[r²SCAN+D4] triclinic C2H4N3S2Br [P-1]: mass per unit volume = 2.13 g/cc, signed distance to the hull of all other phases (positive above) = 114 meV atom⁻¹
[r2SCAN] orthorhombic Mo3Mn3B8 [Pmm2]: V/N = 9 Å³/atom
[r²SCAN+rVV10] monoclinic CuCd(OH)4 [P21]: total magnetic moment per atom = 0.0 μB per atom
[r²SCAN+rVV10] monoclinic RbHg2Br5 [P21/m]: mass per unit volume = 5.65 g/cc, signed distance to the hull of all other phases (positive above) = 11 meV atom⁻¹, E_coh = 2.13 eV atom⁻¹
[PBE] tetragonal LaCoSn [P4/nmm]: mass per unit volume = 7.23 g/cc, signed distance to the hull of all other phases (positive above) = 82 meV atom⁻¹, E_coh = 4.60 eV atom⁻¹, DOS(EF) = 1.00 per eV per atom
[r2SCAN] monoclinic LiMgRhCl6 [P2/m]: total magnetic moment per atom = 0.0 μB per atom
[r2SCAN] trigonal NaSc2O2N [P-3m1]: V/N = 12 Å³/atom
[r2SCAN] monoclinic Sr(OH)2·2H2O [Cm]: V/N = 9 Å³/atom
[PBE] TiNb2InB4 [P-6m2]: total magnetic moment per atom = 0.0 μB per atom
[PBE0] trigonal TlAlF6 [P-31c]: total magnetic moment per atom = 0.0 μB per atom
[r2SCAN] tetragonal AlVO4 [I-4]: computed minimum direct band gap = 3.95 eV
[r2SCAN] trigonal SrSn2N2 [P-3m1]: V/N = 20 Å³/atom
[r2SCAN] BaAc2O4 [P63/mmc]: V/N = 19 Å³/atom
[DD-r²SCANH with spin-orbit coupling] fergusonite LaNbO4: computed band-gap energy = 6.3 eV [experiment: optical gap 4.35 eV (from a fit that allows for excitons, at an unstated temperature, by diffuse reflectance, on a powder)]
[HSE06] γ-TeO2 [P212121]: total magnetic moment per atom = 0.0 μB per atom
[PBE] orthorhombic AcIr2BeB [Fdd2]: ΔHf = -0.7 eV atom⁻¹
[r2SCAN] CsLaHgTe3 [Cmcm]: V/N = 41 Å³/atom
[rev-vdW-DF2] KAuS [Cmcm]: ΔHf = -0.8 eV atom⁻¹
[r2SCAN] Mn3Ni4Al [P4/mmm]: total magnetic moment per atom = 1.8 μB per atom
[r2SCAN] trigonal K6Ni2Sn5As7 [P3m1]: computed band-gap energy = 0.0 eV
[r2SCAN] cubic NaCu3HfSe4 [P-43m]: total magnetic moment per atom = 0.0 μB per atom
[PBE] Sb3O4Cl [P2/c]: V/N = 19 Å³/atom
[r²SCAN+rVV10] orthorhombic CsMn2SbS [Cmcm]: maximum local moment m_max = 3.99 Bohr magnetons, spontaneous magnetization = 0.00 T, magnetic energy difference ΔE = E_other − EFM (lowest-energy other order) = -389.1 meV per magnetic atom
[r2SCAN] ScOs2O6 [P21/c]: V/N = 11 Å³/atom
[r2SCAN] LuScN2 [R-3m]: mass per unit volume = 8.35 g/cc, signed distance to the hull of all other phases (positive above) = 22 meV atom⁻¹, E_coh = 6.59 eV atom⁻¹
[r²SCAN+rVV10] tetragonal LiMnP [P4/nmm]: maximum local moment m_max = 3.52 Bohr magnetons, spontaneous magnetization = 0.00 T, magnetic energy difference ΔE = E_other − EFM (lowest-energy other order) = -396 meV per magnetic atom
[r²SCAN+rVV10] orthorhombic CsInI2 [Pmma]: total magnetic moment per atom = 0.0 μB per atom
[r2SCAN] CsCuF6 [R-3m]: total magnetic moment per atom = 0.0 μB per atom
[r²SCAN+rVV10] tetragonal Bi2ZnO2Cl4 [P-4m2]: V/N = 20 Å³/atom
[r2SCAN] CsCrTe2 [I-4m2]: mass per unit volume = 4.84 g/cc, signed distance to the hull of all other phases (positive above) = 136 meV atom⁻¹, E_coh = 2.84 eV atom⁻¹, DOS(EF) = 0.49 per eV per atom
[PBE] PbSiO3 [Pnma]: computed band-gap energy = 3.3 eV
[PBE] orthorhombic BeCl2 [Fdd2], without spin polarization: mass per unit volume = 1.73 g/cc, E_coh = 3.66 eV atom⁻¹ [experiment: BeCl2 (orthorhombic, Ibam): density 1.899 g/cm³ (298 K); BeCl2 (phase not stated): cohesive energy 1058.1 kJ/mol (298 K, standard enthalpy of atomisation)]